Simulation summary

1. Cs2LiAsI6 (P4/mmm), (001) in-plane biaxial strain of +3%, no out-of-plane cell relaxation: PBE+D3(BJ) N(E) within ~0.2 eV of EF 0.392 states/eV per atom
2. Co2Ni2CuPd (P3m1), +2% uniaxial strain parallel to [0001]: MACE-MPA-0 (machine-learned potential) atomic volume 12.2 Å^3/atom
3. bcc elemental magnesium: PBE N(E) within ~0.2 eV of EF 0.428 states/eV per atom, average band velocity magnitude at EF 11.30 10⁵ m/s, c11 33.87 GPa, c12 36.78 GPa, c44 30.53 GPa
4. ordered In0.25Ga0.25Al0.5N (P3m1), +3% uniaxial strain parallel to [0001]: PBE (remark: doubtful) average electronic part of the relative permittivity 6.163, zero-frequency electronic refractive index (directional average) 2.483
5. Cs2BiSbTe4 (C2/m): PET-MAD-S 1.6 (machine-learned potential) Hill-averaged shear modulus GH 12.59 GPa, VRH Young's modulus 32.29 GPa, Poisson's ratio (Voigt–Reuss–Hill average) 0.282, longitudinal sound velocity vl (polycrystalline) 2.712 km s⁻¹, vt (polycrystal) 1.495 km s⁻¹, Debye temperature (elastic) 144.1 K
6. NbTiSi4 (F222), with the lattice vectors of HfTiSi4: optB88-vdW N(E) within ~0.2 eV of EF 0.274 states/eV per atom
7. marcasite-type RuTe2 (Pnnm), +1.2% uniaxial strain along [100]: PBE calculated band gap Eg 0.27 eV; vs measured: unstrained RuTe2 (phase not stated): band gap = 0.25 eV
8. Ga6AlN7 (C2/m): PBE atomic volume 9.5 Å^3/atom
9. Sr2RuSnO6 (C2/m), (100) in-plane biaxial strain of +2%: MACE-MPA-0 (machine-learned potential) energy difference ΔE with respect to the unstrained lattice 8.042 meV/atom, average in-plane stress (tensile positive) 4.736 GPa
10. InS (indium(II) sulfide), freestanding sheet, uniaxially strained by +4.5% along a shortest lattice vector: PBEsol ionization energy 6.28 eV
11. AgNaO (P4/mmm): PBEsol Hill-averaged shear modulus GH 33.82 GPa, VRH Young's modulus 85.61 GPa, c11 75.77 GPa, c12 30.52 GPa, c13 27.96 GPa, c33 311.9 GPa
12. ordered InSe0.5S0.5 (P-3m1), 0% unlike-species pairs, P3m1 ordering: PET-OMat-S+D3(BJ) (machine-learned potential) energy relative to the P-6m2 ordering with 33% unlike pairs 0.018 meV/atom
13. TaWCo6 (P-6m2), (11-20) in-plane biaxial strain of -0.75%: PBEsol perpendicular strain ε⊥ along the (11-20) normal 0.587 %
14. VGe3 (Pm-3n): PBE net spin moment 0.44 μ_B/atom
15. sulvanite Cu3NbS4 (P-43m), +1% uniaxial strain along [001]: LDA atomic volume 19.5 Å^3/atom; vs measured: unstrained Cu3NbS4 (P-43m): volume = 20.80 Å³/atom (294 K, diffraction)
16. In8Te4Se3S, sheet, +3% biaxial strain in its plane: PBEsol mean nearest-neighbour distance 2.728 Å, z_max − z_min of the atomic positions 5.336 Å, distance from indium to the closest atom in its first coordination shell 2.603 Å, first-shell In bond distance (max.) 2.829 Å